[MS-PBEl] cubic Hf₃N₄: volume = 10.7 Å³ per atom; vs experiment: volume = 10.75 Å³/atom (diffraction)
[DFT-PBEsol] HgCd₂SSe₂ in P3m1: volume = 27.2 Å³ per atom
[DFT-r2SCAN] AlY₂Si₂ in Immm, +0.5% biaxial strain in the (001) plane: volume = 20.5 Å³ per atom; vs experiment: unstrained AlY2Si2 (Immm): volume = 20.17 Å³/atom (diffraction)
[MACE-MPA-0 (machine-learned potential)] AlScCs₂Te₄ in C2: volume = 44.3 Å³ per atom
[DFT-r2SCAN] Al₅In in Pmmm: volume = 17.7 Å³ per atom
[PET-OMAD-S (machine-learned potential)] NbBiO₄ in Cmc2₁, +2% biaxial strain in the (001) plane: volume = 14.2 Å³ per atom; vs experiment: unstrained NbBiO4 (P-1): volume = 13.55 Å³/atom (diffraction)
[DFT-PBEsol] Ga₂AgNaTe₄ in I-4, -2.25% biaxial strain in the (001) plane: volume = 31.3 Å³ per atom
[r2SCAN+D3(BJ)] MoSSe in Cm, +2.25% biaxial strain in the (100) plane: volume = 19.8 Å³ per atom